First-principles data

Within vdW-DF2, HfGe2SiO8 (Pm) is found to have a formation enthalpy of -2.36 eV per atom.
Within PBEsol, lithium metal (Fm-3m, #225) is found to have a bulk modulus B of 14 GPa. Measurements on Li (Im-3m) find a bulk modulus of 12 GPa (298 K).
Within PBE, W3MoFe8 (P3m1) (-1% biaxial strain in the (10-10) plane) (remark: doubtful) is found to have an average DOS within approximately ±0.4 eV of the Fermi level of 1.181 states/eV per atom, a spin polarization ratio near the Fermi energy of 6.95 %, a maximum site-projected spin moment of 1.150 Bohr magnetons, an elastic strain energy of 3.828 meV/atom and a half-trace of the in-plane stress tensor (compression negative) of -4.919 GPa.
HgCd2S2Se (P3m1, #156) was studied in MACE-MPA-0 (machine-learned potential) (remark: without LO-TO splitting), where its highest-frequency Γ mode without LO–TO splitting equals 261 cm⁻¹.
Within PBEsol, GeSb2SeTe3 (R3m, #160) is found to have a formation enthalpy of -0.02 eV per atom.
Within HSE06@PBE, GaAlSb2 (P3m1) is found to have a computed energy gap of 0.73 eV.
ordered In0.5Ga0.5N (P-4m2, #115) was studied in PET-OMAD-S (machine-learned potential) (remark: without LO-TO splitting), where its highest-frequency Γ mode without LO–TO splitting equals 607 cm⁻¹.
platinum(IV) sulfide (P-3m1, #164) ([11-20] axis strained uniaxially by -0.5%) was studied in GFN1-xTB (tight binding), where its atomic volume equals 16.5 Å³ per atom. Experiment gives unstrained PtS2 (P-3m1) a volume of 18.26 Å³/atom (diffraction).
Within r2SCAN, AlB3N3P (P3m1, #156) (at 1 gigapascals) is found to have an average DOS within approximately ±0.2 eV of the Fermi level of 0.085 states/eV per atom.
Within HSE06@PBE, a sheet of SnSSe (+1.5% in-plane uniaxial strain perpendicular to the shortest lattice vector) (remark: doubtful) is found to have a CBM depth below vacuum of 5.31 eV.
Within MACE-MPA-0 (machine-learned potential), wurtzite aluminum antimonide (P6_3mc, #186) ((11-20) biaxial strain, ε = +1.2%) is found to have an elastic strain energy of 2.416 meV/atom and a half-trace of the in-plane stress tensor (compression negative) of 1.069 GPa.
Within revTPSS, WReO6 (P4/mmm, #123) (at 9 gigapascals) is found to have a DOS at EF of 0.158 states/eV per atom.
Within PBE+U, Sr2CaCr6O12 (P-6, #174) is found to have a maximum site-projected spin moment of 2.990 Bohr magnetons.
Within PBEsol, NbZrTi2Si4 (Pmmm, #47) (+2.4% axial strain along [001] at fixed cross-section) is found to have a computed energy gap of 0.00 eV.
CoRu (P63/mmc) was studied in PBEsol, where its atomic volume equals 12.0 Å³ per atom.
Within LDA, Sn2CGe (R3m) is found to have an atomic volume of 21.8 Å³ per atom.